Simulation summary

1. TiCoCuAl in P4mm: PW91 calculated band gap 0.0 eV
2. ordered Mg0.375Cd0.25Zn0.375Te in Cmm2: PBEsol hole mass (harmonic mean over directions) 0.263 m_e
3. BiSb in R3m: LDA (remark: without LO-TO splitting) highest zone-center phonon frequency 116 cm⁻¹
4. Pb3HfTi2O9 in Pmm2: PBEsol density 8.740 g/cm³, mean distance to the nearest neighbour 2.020 Å, lattice constant a 3.967 Å, lattice constant b 11.78 Å, mean distance from the Hf site to its 6 nearest neighbours 2.074 Å
5. AlB4N4P in Cm: SevenNet-l3i5 (machine-learned potential) (remark: doubtful: it includes the strain energy of another functional's geometry) formation energy -0.7 eV per atom
6. NbW3S8 in P-6m2: PBE+D3(BJ) volume 18 Å³ per atom
7. ordered Hf0.5Ti0.5O2 in Pc: HSE06 calculated band gap 4.4 eV [expt.: Hf0.5Ti0.5O2 (orthorhombic, Pbcn): optical gap = 3.42 eV (film, as deposited, indirect allowed transition, XPS Hf:Ti 0.48:0.52, optical absorption)]
8. GeSc2Te4 in Cccm: TPSS (remark: doubtful: it includes the strain energy of another functional's geometry) formation energy -0.8 eV per atom
9. Na2NbBiO6 in R-3: mBJ mean electron effective mass 0.42 electron masses
10. Zr2SnTiO8 in I-42m: MACE-MPA-0+D3(BJ) (machine-learned potential) formation energy -3.0 eV per atom
11. ordered ZrS0.5Se0.75Te0.75 in P3m1: r²SCAN+rVV10 density 5.391 g/cm³, mean distance to the nearest neighbour 2.739 Å, lattice constant a 3.742 Å, lattice constant c 26.64 Å, mean distance from the Zr site to its 6 nearest neighbours 2.760 Å
12. KO3Br in R3m, +4.5% shear strain between [0001] and [11-20]: PBEsol static dielectric constant 7 [expt.: unstrained KO3Br (R3m): static permittivity = 7.3 (295 K, dielectric measurement at 2 MHz)]
13. ScInN2 in R-3m, +3% uniaxial strain along [0001]: HSEsol+SOC calculated band gap 2.7 eV
14. Sr2FeMnO6 in Fm-3m: PET-OMat-S (machine-learned potential) longitudinal speed of sound in a polycrystal 6.562 km/s, transverse speed of sound in a polycrystal 3.870 km/s, elastic Debye temperature 559.0 K
15. W2MoO9 in Cmmm, -1% biaxial strain in the (001) plane: PBE energy relative to the unstrained cell 4.670 meV/atom, mean in-plane stress, positive in tension -4.570 GPa
16. LaC6 in Pm-3m: r²SCAN volume 11 Å³ per atom
17. Co2PtPd in Pmmm: SevenNet-0 (machine-learned potential) lowest optical phonon at the zone centre (negative if imaginary) 64.56 cm⁻¹
18. MnRuAs in P-62m, +3% biaxial strain in the (0001) plane: PBEsol net magnetic moment 1.4 μB per atom [expt.: unstrained MnRuAs (P-62m): net moment = 1.32 μB/atom (from the saturation magnetisation)]
19. ordered In0.5Ga0.25Al0.25N in Pc, +1.6% biaxial strain in the (001) plane, other dimensions held: PBEsol calculated band gap 0.7 eV
20. beta-Co: LDA (VWN) density of states within about 0.2 eV of the Fermi level 1.172 states/eV per atom, mean Fermi velocity 3.661 10⁵ m/s, spin polarisation near the Fermi level -72.05 %, largest spin moment on one atom 1.640 μB [expt.: Co (cubic close-packed (fcc), nanocrystalline, Fm-3m): ordered moment = 1.8 μB (film, 21.6 nm, for Co, 300 K, SQUID magnetometry)]
21. Pb3SiC2 in P3m1: r²SCAN+rVV10 volume 20 Å³ per atom
22. ordered TaSi0.5Ge0.5 in Pmmm: r²SCAN density 11.88 g/cm³, mean distance to the nearest neighbour 2.608 Å, lattice constant a 3.566 Å, lattice constant b 3.806 Å, lattice constant c 4.765 Å, mean distance from the Ta site to its 12 nearest neighbours 2.878 Å
23. Co2Pd2Mn in R3m, +2.4% biaxial strain in the (0001) plane, other dimensions held: PBEsol (remark: doubtful) density of states within about 0.2 eV of the Fermi level 0.975 states/eV per atom, largest spin moment on one atom 3.438 μB, energy relative to the unstrained cell 18.04 meV/atom
24. In2AlSb3 in I-4m2, +1% biaxial strain in the (001) plane: r²SCAN energy relative to the unstrained cell 1.452 meV/atom, mean in-plane stress, positive in tension 0.689 GPa
25. La2O3 in P-3m1, -1.2% biaxial strain in the (10-10) plane: LDA energy relative to the unstrained cell 2.200 meV/atom, mean in-plane stress, positive in tension -1.762 GPa
26. Ge3Sn in P21/m, +1.6% biaxial strain in the (001) plane: LDA volume 25 Å³ per atom
27. TaSbO5 in Cmmm: PBE (remark: doubtful: it includes the strain energy of another functional's geometry) formation energy -1.9 eV per atom
28. BN in Fm-3m: non-SCC DFTB (tight binding) energy relative to the wurtzite structure 1882 meV/atom
29. Al3Ta3As8 in P-6: PET-OMat-S (machine-learned potential) elastic constant C44 2.69 GPa
30. Zr3Si3N8 in R-3m: PET-MAD-S 1.6+D3(BJ) (machine-learned potential) (remark: without LO-TO splitting) highest zone-center phonon frequency 911 cm⁻¹
31. ordered Sc0.8Ga0.2N in R-3m: r²SCAN volume 11 Å³ per atom
32. MgSiO3 in Pbcn: rigid-ion Morse (force field) volume 11 Å³ per atom [expt.: volume = 10.75 Å³/atom (diffraction)]